DFT results

Calculations on a neutral N interstitial in CNbTi [P3m1] (27-atom cell, from the pure elements) with PET-OMat-S (machine-learned potential) yield a defect formation energy of -3.1 eV.
With PBE+D3(BJ), we obtain for a neutral N vacancy defect in w-AlN (36-atom cell, N-rich) (remark: doubtful: it includes the strain energy of another functional's geometry) a defect formation energy of 6.1 eV.
With r2SCAN meta-GGA, we obtain for Cu5Pt [C2/m] an energy of formation of -0.1 eV per atom.
Calculations on a La substitutional on Sr in cubic perovskite FeO3Sr [Pm-3m] (25% La) with DFT (PBEsol) yield a density of states within about 0.4 eV of the Fermi level of 0.272 states/eV per atom, a spin polarisation near the Fermi level of -36.52 %, a net spin moment of the cell of 13.93 μB and a largest spin moment on one atom of 2.933 μB.
With DFT (PBEsol), we obtain for O2Ti [P3221] a volume of 20 Å³ per atom. Measurements on O2Ti (P42/mnm) find a volume of 10.39 Å³/atom (300 K, diffraction).
Calculations on NbO10Ta2V [Pm] with r2SCAN meta-GGA (remark: doubtful: it includes the strain energy of another functional's geometry) yield an energy of formation of -2.7 eV per atom.
With PBE+D3(BJ), we obtain for a two-dimensional (2D) nanosheet of B2InN3 a computed widest gap near the Fermi level of 3.597 eV and a computed gap between filled and empty levels of 3.597 eV.
Calculations on a two-dimensional (2D) nanosheet of Sb2Se2Te [R3m] (2 layers) with r2SCAN+D4 yield a computed smallest direct gap of 0.505 eV.
With r2SCAN meta-GGA, we obtain for an I substitutional on S (next to 4 Cd) in Cd3Hg2S3Se2 [R3m] (1 in 12) a substitution energy of 0.9 eV.
Calculations on SeTe2 [P1] with vdW-DF-cx yield a highest zone-centre vibration of the computed cell of 156.0 cm⁻¹ and an energy of mixing from Te and Se in the P3121 structure of -29.78 meV/atom.
Calculations on a neutral O interstitial in C3Hf4N [Pm-3m] (32-atom cell, from the pure elements) with MACE-MPA-0 (machine-learned potential) yield a defect formation energy of 0.5 eV.
With r2SCAN meta-GGA, we obtain for a two-dimensional (2D) nanosheet of β-InSe (3 layers) an ionization potential of 5.8 eV.